DFT results

crystal; symmetry; functional; remark; result; expt.
Ni₃Tl₂F₈; #166; r²SCAN+U; the magnetic order is undecided; "largest atomic magnetic moment 1.75 μB; J_s 0.33 T; FM stabilisation energy against the most favourable competing order 0.0 meV per magnetic atom"; -
O3-VNaO₂; -; r²SCAN; the magnetic order is undecided; "largest atomic magnetic moment 1.46 μB; J_s 0.00 T"; VNaO2 (C2/m): ordered moment = 0.98 μB (powder, for V)